r²SCAN predicts that tetragonal CsTa2O5F in I-4m2 has a net spin moment of 0.00 μB/atom.
r²SCAN predicts that trigonal RbFe12Co14Ga4 in P3m1 has a cell volume per atom of 13.4 Å³/atom.
r2SCAN+rVV10 predicts that monoclinic Ba21P4S14 in C2/m has a volumetric mass density of 4.01 g cm⁻³, a formation energy ΔE_cp relative to the most competing phases of 41 meV/atom, an atomisation energy per atom of 4.72 eV atom⁻¹ and an electronic DOS g(E_F) of 0.09 per eV per atom.
r2SCAN+rVV10 gives hexagonal Li2H3IO6 in P63 a cell volume per atom of 9.0 Å³/atom.
r2SCAN+rVV10 gives a cubic AgTe3(211) slab in Im-3m a γ_surf of 0.42 J/m².
r²SCAN predicts that tetragonal UZrC2 in I41/amd has a maximum atomic magnetic moment μ_max of 0.68 μB, a saturation magnetic polarisation J_s of 0.00 T, an unsigned degree of spin polarisation at E_F of 0.00 % and a magnetic energy difference ΔE = E_other − E_FM (lowest-energy other order) of -7 meV per magnetic atom.
r²SCAN predicts that the neutral Mo vacancy (V_Mo) in monoclinic Ti11Mo10Al59 in P2/m (Mo-rich) has a defect formation energy of 0.15 eV.
r²SCAN predicts that hexagonal LiZr2Ta3N6 in P63/mcm has a cell volume per atom of 10.7 Å³/atom.
r²SCAN gives the (301) surface of Ta3Co3GaSiAs in C222 (no spin) a γ_surf of 2.78 J/m².
r2SCANh predicts that orthorhombic GdSn22TaO48 in Cmm2 has a formation energy per atom of -1.98 eV atom⁻¹.
r2SCAN+rVV10 gives rhombohedral Ca6Ga2As2Se5 in R3m a net spin moment of 0.00 μB/atom.
r2SCAN+rVV10 predicts that a cubic Li3NbS4(100) slab in I-43m has a γ_surf of 0.36 J/m².
Experiment gives BeAl2O4 (Pnma) a band gap of 9.0 eV (single crystal, 300 K, estimate from VUV reflection and luminescence excitation spectra). QSGW predicts that orthorhombic BeAl2O4 in Imma has a lowest direct quasiparticle bandgap at the QSGW level of 9.68 eV.
r2SCAN+rVV10 predicts that Tl3ScIn2Se6 in C2/m has a bulk elastic modulus of 50 GPa.
r2SCAN+rVV10 predicts that hexagonal MgZn3 in P63/mmc has a shear modulus of elasticity of 16 GPa and an E of 43 GPa.
r²SCAN predicts that rhombohedral Ti6AlGeN2 in R32 (no spin) has a volumetric mass density of 5.01 g cm⁻³, an atomisation energy per atom of 5.56 eV atom⁻¹ and an electronic DOS g(E_F) of 0.828 per eV per atom.
vdW-DF3-opt2 predicts that K2NiF4-type Ba2ZrS4 has a formation energy per atom of -2.05 eV atom⁻¹.
r2SCAN+rVV10 gives orthorhombic BaHgSe2 in Pca21 a shear modulus of elasticity of 14 GPa and an E of 34 GPa.
r²SCAN gives tetragonal Mg2AgIn in P4/mmm a volumetric mass density of 5.54 g cm⁻³, a formation energy ΔE_cp relative to the most competing phases of 16 meV/atom, an atomisation energy per atom of 2.33 eV atom⁻¹ and an electronic DOS g(E_F) of 0.31 per eV per atom.
HSE06 predicts that triclinic Y8AlSi2O16(AsO4) in P1 has a computed smallest direct band-gap energy E_g,dir of 5.81 eV and a computed band-gap energy (incl. SOC) of 5.80 eV.
r2SCAN+rVV10 predicts that Cd3Zn2TeSe4 in Imm2 has a bulk elastic modulus of 55 GPa.
r²SCAN predicts that monoclinic CoOsSiP7 in Pc has a formation energy per atom of -0.37 eV atom⁻¹.
r2SCAN+U predicts that cubic CsRb3V4F12 in Im-3m has a bulk elastic modulus of 74 GPa.
r²SCAN predicts that B2 ScRh has a root mean square Fermi velocity of 6.99 10⁵ m/s, a plasma energy along the a direction of 4.55 eV, a plasma energy along the b direction of 4.55 eV and an unscreened plasma frequency along c of 4.55 eV.
HSE06 predicts that monoclinic Cs2Na2SnSi11As10P2 in Pm has a computed band gap of 1.86 eV.
In experiments on Sn (Fd-3m), the volume is 34.19 Å³/atom (diffraction). r²SCAN predicts that diamond cubic Sn has a cell volume per atom of 35.4 Å³/atom.
r²SCAN gives tetragonal LiTaWO6 in P-421m an E_ST (hole) of 0.32 eV and a separation between the STH level and the top of the valence band of 1.37 eV.
the study of a defect (r2SCAN, against HSE06's band edges) predicts that a H interstitial defect (H_i) in tetragonal Be2GeSiAs4 in I-4 has an E_form (mid-gap Fermi level, growth conditions favoring the defect) of 2.07 eV.
r2SCAN+U+rVV10 gives an orthorhombic CuO2(120) slab in Pnnm (remark: may be polar) a γ_surf of 0.90 J/m².
r²SCAN predicts that the (110) surface of Ni7Pt in Fm-3m has a work function of 4.58 eV.
r2SCAN+rVV10 gives Cd3GaS4Cl in I-4 a formation energy per atom of -0.87 eV atom⁻¹.
r2SCAN+rVV10 predicts that the (110) surface of MgCdSiS4 in I-4 (another cut) (remark: may be polar) has a γ_surf of 1.15 J/m².